Calculations on the silver bismuth chromium oxide AgBiCr2O8 [I-4, no. 82] with PBE yield a calculated minimum direct band gap of 1.329 eV.

With LDA, we obtain for MoSeS (molybdenum sulfide selenide) [C2/m, no. 12] (-2% biaxial strain in the (100) plane) a calculated minimum direct band gap of 1.238 eV.

Calculations on ordered Sc0.75Ga0.25N [C2/m, no. 12] (at 6 GPa) with mBJ yield a calculated minimum direct band gap of 2.219 eV.

With PBEsol, we obtain for the scandium bismuth aluminum oxide ScBiAl2O6 [R3, no. 146] (on the lattice of ScBiFe2O6) a calculated minimum direct band gap of 3.260 eV.

With HSE06@PBE, we obtain for Mo2SSe3 [P3m1] a calculated minimum direct band gap of 1.629 eV.

Calculations on ordered Cs0.5Rb0.5Br4 [Pc, no. 7] (on the lattice of CsRbI8) with HSE06 yield a calculated minimum direct band gap of 3.225 eV.

Calculations on the gallium aluminum nitride Ga2AlN3 [P3m1, no. 156] with PBEsol yield a calculated minimum direct band gap of 2.413 eV. In experiments on Ga2AlN3 (alloy, P63mc), the band gap is 4.09 eV (film, photoluminescence peak).

Calculations on the barium cadmium phosphide BaCd2P2 [P-3m1, no. 164] with GW (G0W0@PBE) yield a calculated minimum direct band gap of 1.135 eV. Experimentally, it has a band gap of 1.46 eV (powder, photoluminescence).

Calculations on GeSi5C5Sn [R3] (+1% biaxial strain in the (0001) plane) with HSE06@PBE yield a calculated minimum direct band gap of 2.869 eV.

With PBEsol, we obtain for ordered In0.75Al0.25P [R3m, no. 160] a calculated minimum direct band gap of 0.992 eV. When In0.75Al0.25P (alloy, P63mc) is measured, the band gap is 2.05 eV (nanostructure, 300 K, cathodoluminescence).

With PBE, we obtain for ordered Ga0.6Al0.4N [Imm2, no. 44] a calculated minimum direct band gap of 2.688 eV. Experiment gives Ga0.6Al0.4N (alloy, wurtzite, P63mc) a band gap of 4.22 eV (film, 295 K, optical transmission).

Calculations on K4HgP2 [R-3m] with HSE06@PBE yield a calculated minimum direct band gap of 1.738 eV.

With HSE06@PBE, we obtain for ordered Ga0.5Al0.5N [P3m1, no. 156] (+0.75% biaxial strain in the (11-20) plane) a calculated minimum direct band gap of 3.836 eV.

With HSE06@PBE, we obtain for h-boron nitride [P63/mmc, no. 194] (-3% biaxial strain in the (0001) plane, other dimensions held) a calculated minimum direct band gap of 5.117 eV. Experimentally, BN (hexagonal (h-BN), P63/mmc) has a smallest direct gap of 6.4 eV (film, 300 K, photocurrent spectroscopy).

With PBEsol, we obtain for ordered Ga0.8In0.2N [R-3m, no. 166] a calculated minimum direct band gap of 0.899 eV. In experiments on Ga0.8In0.2N (alloy, P63mc), the band gap is 2.4 eV (film, 298 K, n-type, corrected for Fermi energy using interpolated electron mass, resonant Raman scattering).

With PBE0@PBE, we obtain for HfSnO4 [Cmmm] (+2.4% biaxial strain in the (001) plane, other dimensions held) a calculated minimum direct band gap of 4.543 eV.

With HSE06@PBE, we obtain for LiGeTaO5 [C2/c] a calculated minimum direct band gap of 5.782 eV.

Calculations on Ge2SbScTe5 [Cm, no. 8] with HSE06 yield a calculated minimum direct band gap of 0.640 eV.

Calculations on AsCa6N2Sb [Fm-3m, no. 225] (-2.4% biaxial strain in the (110) plane) with PBE yield a calculated minimum direct band gap of 0.422 eV.

Calculations on LuTaO4 (lutetium tantalate) [P-4m2, no. 115] (at 4.5 GPa) with HSE06@PBE yield a calculated minimum direct band gap of 5.177 eV.

Calculations on ordered PbS0.5Se0.5 [P4/nmm, no. 129] with GW (G0W0@PBE) yield a calculated minimum direct band gap of 0.603 eV. Measurements on PbS0.5Se0.5 (alloy, Fm-3m) find a band gap of 0.33 eV (300 K).

With optB88-vdW, we obtain for SSeZr [P3m1, no. 156] a calculated minimum direct band gap of 1.209 eV.

With HSE06, we obtain for ordered Si0.25Ge0.75 [P3m1, no. 156] a calculated minimum direct band gap of 0.856 eV.

With GLLB-SC, we obtain for chalcopyrite zinc tin phosphide a calculated minimum direct band gap of 1.672 eV. When it is measured, the band gap is 1.45 eV (chalcopyrite).

Calculations on In3GaAl2N6 [Cm] (-3% uniaxial strain along [100], other dimensions held) with HSE06@PBE yield a calculated minimum direct band gap of 1.834 eV.

With HSE06@PBE, we obtain for Bi4GeTe7 [P-3m1, no. 164] a calculated minimum direct band gap of 0.675 eV. Experimentally, it has a band gap of 0.17 eV (layered, alternating Bi2Te3 quintuple and GeBi2Te4 septuple layers, PbBi4Te7 type, single crystal, 23 K, ARPES).

Calculations on Cs2HgS2 [Pbam] (+2.4% biaxial strain in the (010) plane, other dimensions held) with PBEsol yield a calculated minimum direct band gap of 2.251 eV.

Calculations on Ga2B2N3P [Pmm2] with rev-vdW-DF2 yield a calculated minimum direct band gap of 1.541 eV.

Calculations on CaSrSn2O6 [P4/mmm] (at 6 GPa) with HSE06@PBE yield a calculated minimum direct band gap of 4.827 eV.

With HSE06@PBE, we obtain for Li3PS4 (lithium orthothiophosphate) [I-42m, no. 121] a calculated minimum direct band gap of 3.905 eV.

With PBEsol+D3(BJ), we obtain for the magnesium zinc chloride Mg2ZnCl6 [C2/m, no. 12] a calculated minimum direct band gap of 4.461 eV.

With HSE06, we obtain for ordered Sn0.25Ge0.125Si0.625 [Cm, no. 8] (remark: doubtful: the step to a band edge, which was taken from another method's bands, may not hold here) a calculated minimum direct band gap of 0.226 eV.